Si3GeO8 (space group C2) by PBE → D_calc 2.580 g/cm^3, mean NN distance 1.640 Å, lattice parameter along the a axis 7.192 Å, b lattice parameter 7.188 Å, c 7.093 Å, lattice angle β of the conventional cell 90.29 degrees
PdAs2 (space group I4/mmm) by rev-vdW-DF2 → density of states within about 0.2 eV of the Fermi energy 0.411 states/eV per atom, ⟨vF⟩ 7.905 10⁵ m/s
IrRh2Co9 (space group P-62m) by PBE → density of states within about 0.4 eV of the Fermi energy 1.125 states/eV per atom, degree of spin polarisation around EF -33.75 %, largest local spin magnetic moment μ_spin 1.771 μ_B, enthalpy of mixing ΔH_mix from the P-6m2 end members IrCo3 and RhCo3 -2.756 meV per atom
orthorhombic O8 Si3 Ti1 (space group Immm) by PBE → me* 1.51 m0
CdI2-type ferrous bromide, freestanding sheet, 3 layers by LDA → work function φ 5.37 eV
tetragonal Al4 Sr1(100) surface (space group I4/mmm), 11.0 Å film by r2SCAN → work function φ 3.69 eV; vs experimental value: Al4 Sr1 (body-centred tetragonal, I4/mmm): work function = 3.05 eV (film, (001) face, UPS secondary electron cutoff)
orthorhombic Hf1 Ni3 Sn3 Zr2 (space group Imm2) by PBEsol → hole eff. mass (directional harmonic avg.) 0.612 m0
lonsdaleite-type tin(0001) surface, 11.6 Å film, hydrogen-capped by PBE → work function φ 4.54 eV
Cu, (001) film, about 7 Å thick, with Co for the outermost Cu by PBEsol → mean NN distance 2.485 Å, separation of the outermost nuclei along the surface normal 5.254 Å, dNN between a substituted site and the rest of the film 2.485 Å
silicon dioxide, slab model of the (100) surface, about 8 Å thick, with S for the outermost O by HSE06 → ionization potential (IP) 7.46 eV
monoclinic Al2 As1 Ga4 N3 P2 (space group C2) by PBEsol+D3(BJ) (remark: doubtful: it includes the strain energy of another functional's geometry) → enthalpy of mixing ΔH_mix from the I-4m2 end members Ga2AlAs2P and Ga2AlN2P 77.99 meV per atom
orthorhombic Ge1 Si2(010) surface (space group Imm2), 11.7 Å film, hydrogen-capped by LDA → ionization potential (IP) 4.63 eV
orthorhombic Cd1 Mg1 O3 Zn1(100) surface (space group Imm2), 10.0 Å film by HSE06@PBE → computed lowest direct band-gap energy E_dir 2.277 eV
monoclinic Cd1 S4 Se1 Te1 Zn5 (space group Cm) by PBE+D3(BJ) → computed band-gap energy 1.03 eV
Hf1 S1 Se1, neutral missing Se atom (V_{Se}) (site 1 of 3) in a sheet, 27-atom cell by LDA → work function φ 5.19 eV
trigonal Be1 O6 Zn5 (space group P31m) by PBE → vL (polycrystal) 6.258 km/s, shear sound speed (polycrystalline) 3.104 km/s, Debye temperature from elastic constants 462.1 K
monoclinic Hf2 S6 Zr1 (space group C2/m), freestanding sheet, 2 layers by PBE+D3(BJ) → cleavage energy Ecl 0.42 J/m²
Ta2NbWAl12 (space group Pmmm), neutral Al vacancy (site 5 of 6), 32-atom cell, from the pure elements by PBE (remark: doubtful: it includes the strain energy of another functional's geometry) → E_f 1.33 eV
monoclinic ordered Mo0.5W0.5S2 (space group Cm), freestanding sheet, 1 layer by PBE+D3(BJ) → mean NN distance 2.405 Å, separation of the outermost nuclei along the surface normal 3.143 Å, lattice parameter along the a axis 3.156 Å, b lattice parameter 5.468 Å
rhombohedral Bi1 Mn3 O8 (space group R-3m) by PBE → largest local spin magnetic moment μ_spin 2.653 μ_B
half-Heusler TaCoSb, neutral Ta interstitial (Ta_{i}), 24-atom cell by PBE (remark: doubtful) → density of states within about 0.4 eV of the Fermi energy 0.578 states/eV per atom
orthorhombic ordered Sn0.5Si0.5O2(110) surface (space group C222_1), 10.5 Å film by PBE → surface energy 0.49 J/m²
Ga (space group Cmce), (100) surface, 4.5 Å film by PET-OMAD-S (machine-learned potential) → surface energy 0.64 J/m²; vs experimental value: Ga (Cmce): mean surface energy = 0.77 J/m² (293 K)
layered hexagonal aluminum nitride(11-20) surface, 8.3 Å film by LDA (remark: doubtful: it includes the strain energy of another functional's geometry) → surface energy 2.36 J/m²
Pd1 Sb1 Sc1, slab model of the (110) surface, about 9 Å thick (on the ordered crystal's own axes) by PBEsol → electron affinity (EA) 3.81 eV
rhombohedral In1 O3 Sc1(0001) surface (space group R-3), 4.8 Å film by SevenNet-l3i5+D3(BJ) (machine-learned potential) → surface energy 1.42 J/m²
rhombohedral elemental silver (space group R-3m), substitutional Au impurity (Au_{Ag}) (site 1 of 2), 16.7% Au by PBEsol → density of states within about 0.4 eV of the Fermi energy 0.270 states/eV per atom
trigonal Nb1 S2 Se2 W1 (space group P3m1), substitutional Sb impurity at the Nb site (Sb_{Nb}), 1 in 4 by vdW-DF-cx (remark: doubtful: it includes the strain energy of another functional's geometry) → substitution energy 4.37 eV
trigonal Al1 As3 Ga2(11-20) surface (space group P3m1), 6.1 Å film by PBE → surface energy 0.65 J/m²
HfTi4N5 (space group C2/m), C substituting for N (next to 2 Hf and 4 Ti), 1 in 15 by r2SCAN (remark: doubtful: it includes the strain energy of another functional's geometry) → substitution energy 1.66 eV
monoclinic C3 Ge1 Si3 Sn1 (space group Pm) by SCAN → density of states within about 0.4 eV of the Fermi energy 0.067 states/eV per atom
monoclinic Al1 Be1 Ga1 O4 (space group P2_1/m) by PBEsol (remark: doubtful: it includes the strain energy of another functional's geometry) → formation energy -2.56 eV per atom